Calculated properties

PBE gives YPt2 (Fd-3m) a volume of 19.0 Å³/atom. When YPt2 (Fd-3m) is measured, the volume is 18.12 Å³/atom (diffraction).
BEEF-vdW predicts that CsRbF2 (P4/mmm, No. 123) has a volume of 27.5 Å³/atom.